| Compound | expt. | Method | Arithmetic mean of the Voigt and Reuss shear moduli [GPa] | Young's modulus (Voigt–Reuss–Hill average) [GPa] | Elastic stiffness coefficient c11 [GPa] | Elastic stiffness coefficient c12 [GPa] | Elastic stiffness coefficient c13 [GPa] |
|---|---|---|---|---|---|---|---|
| rhombohedral germanium telluride | shear modulus = 20 GPa (resonant ultrasound spectroscopy at room temperature), Young's modulus = 58.5 GPa (rhombohedral, ceramic, 300 K, derived from ultrasonic sound velocities) | PBEsol | 33.25 | 79.58 | 106.5 | 18.14 | 25.58 |